First-principles data

r²SCAN run on AuBaGe3 (I4mm) finished: volume = 23 Å³/atom
GGA-PBEsol run on ZnAlGa2Fe8 (P-1) finished: compression modulus = 177 GPa
r²SCAN run on zinc selenide (P3m1) finished: softest optical mode frequency at q = 0 (negative if unstable) = 26.06 1/cm, average high-frequency dielectric constant = 6.351, orientationally averaged refractive index in the long-wavelength limit = 2.520; vs expt.: ZnSe (F-43m): electronic permittivity = 5.7, refractive index = 2.44 (at 2300 nm)
sX-LDA run on Cd4STe3 (Cm) finished: computed Eg^dir = 0.890 eV
r²SCAN+rVV10 run on beta′-Cu4Ti finished: ΔHf = -0.1 eV atom⁻¹; vs expt.: Cu4Ti (Pnma): formation enthalpy = -27.65 kJ/mol (calorimetry)
optB86b-vdW run on CaCuRuGe2 (I-4m2) finished: ΔHf = -0.4 eV atom⁻¹
LDA run on anti-NiAs-type niobium nitride finished: softest optical mode frequency at q = 0 (negative if unstable) = 184.6 1/cm
SG4 run on ZnLi2Br2Cl2 (Cmm2) finished: ΔHf = -1.4 eV atom⁻¹
PET-MAD-S 1.6+D3(BJ) (machine-learned potential) run on SrBaSi (F-43m) (remark: without LO-TO splitting) finished: highest-frequency Γ mode without LO–TO splitting = 190 1/cm
PET-OMat-S (machine-learned potential) run on ZnSc3 (I4/mmm) finished: ΔHf = -0.1 eV atom⁻¹
r²SCAN run on Sn3Si7 (I-4m2), ε = +3% along [110], all other strain components zero finished: softest optical mode frequency at q = 0 (negative if unstable) = 42.27 1/cm
HISS run on BiInO4 (Cmmm), (001) biaxial strain, ε = -1.5% finished: computed bandgap = 2.1 eV